Simulation summary

ε-FeSi-type NiSi, uniaxial [111] strain of +3.6%
functional: MACE-MPA-0 (machine-learned potential)
volume per atom: 11.3 Å3/atom
experimental value: unstrained NiSi (Pnma): volume = 12.10 Å³/atom (diffraction)

orthorhombic GeS, +3% biaxial strain parallel to (100)
functional: GW (G0W0 from PBE)
calculated VBM–CBM gap: 1.78 eV
experimental value: unstrained GeS (orthorhombic layered alpha-GeS, Pnma): band gap = 1.56 eV (300 K, optical absorption)

Hf$_{3}$NbO$_{8}$ [Pm$\bar{3}$m, No. 221], +3% biaxial strain parallel to (001)
functional: r²SCAN
remark: doubtful: the average over energy may be far from the value at the Fermi level itself, and can even change the other way
near-Fermi-level density of states (DOS, window half-width ≈ 0.4 eV): 0.334 states/eV per atom

B2NP [Pmm2]
functional: DFT-LDA
calculated VBM–CBM gap: 0.37 eV

MgZnO2 [P3m1], +3% uniaxial strain along [11-20]
functional: r²SCAN
calculated direct band gap: 2.241 eV
experimental value: MgZnO2 (alloy, P63mc): band gap = 4.5 eV (film)

LuSbO$_{4}$ [P2$_{1}$2$_{1}$2, No. 18]
functional: SCAN
m$_{h}$* (harmonic average over directions): 1.674 m_0

Cu$_{2}$Te [C2/c, No. 15]
functional: RPBE
volume per atom: 26.1 Å3/atom

NiAl4O7 [Cmcm]
functional: PBE+U
unit-cell edge length a: 12.75 Å
b-axis length: 7.295 Å
c-axis lattice parameter: 5.940 Å

Hf$_{2}$VC$_{3}$ [C2/m, No. 12]
functional: LDA (VWN)
remark: doubtful: it includes the strain energy of another functional's geometry
relative energy E$_{rel}$ (reference: P2/m ordering): -47.37 meV/atom

TmVSi2 [I41/amd]
functional: GGA-PBE
enthalpy of formation: -0.54 eV per atom

HfTa$_{2}$ZrSi$_{4}$ [Pmm2, No. 25], (001) plane strained biaxially by +2%, remaining dimensions unchanged
functional: rev-vdW-DF2
calculated VBM–CBM gap: 0.00 eV

MgCo3O4 [Pm]
functional: GGA-PBEsol
mean Co-site bond distance (CN = 4): 1.953 Å